Computed values

- AlB2N3 (space group P-3m1): PBE+D3(BJ) a 2.701 Å, c lattice constant 20.57 Å, volumetric mass density 2.315 g/cm^3, mean NN distance 1.591 Å
- CaGa2 (space group P63/mmc): GGA-PBEsol volumetric mass density 4.869 g/cm^3, mean NN distance 2.741 Å, a 4.430 Å, c lattice constant 7.205 Å, average distance from the Ga site to its 10 nearest neighbors 2.971 Å [expt.: a = 4.471, c = 7.392 Å (Guinier powder XRD)]